Crystal & Symmetry & observed & Theory & Bulk modulus K [GPa] \\
\hline
cubic ordered Ta₀.₇₅Nb₀.₂₅ & Fm3̄m, No. 225 & - & MACE-MPA-0 (machine-learned potential) & 186 \\
cubic ordered Al₀.₂₅In₀.₇₅P & P4̄3m, No. 215 & - & PBEsol & 73 \\
tetragonal Ba₄F₄BrClI₂ & I4mm, No. 107 & - & PBEsol & 30 \\
orthorhombic Ba₂YScSe₅ & Cmc2₁, No. 36 & - & PET-MAD-S 1.6 (machine-learned potential) & 41 \\
monoclinic ordered Sn₀.₂₅Ge₀.₅Si₀.₂₅O₂ & P2, No. 3 & - & SevenNet-l3i5 (machine-learned potential) & 217 \\
tetragonal Rh₂NiPtPb₈ & P422, No. 89 & - & PET-OMat-S (machine-learned potential) & 70 \\
cubic Te₃Se₅ & Pm3̄m, No. 221 & - & WC & 71 \\
cubic ZnO & F4̄3m, No. 216 & ZnO (P63mc): bulk modulus = 143 GPa & PBEsol+D3 & 131 \\
monoclinic SnPtS₄ & P2/m, No. 10 & - & LDA & 54 \\
trigonal ZrAsBr & P3m1, No. 156 & - & PBE+D3(BJ) & 32 \\
rhombohedral ordered In₀.₅Ga₀.₅As₀.₇₅Sb₀.₂₅ & R3m, No. 160 & - & PET-MAD-S 1.6 (machine-learned potential) & 55 \\
orthorhombic LiAg₂Br₃ & Cmmm, No. 65 & - & WC & 43 \\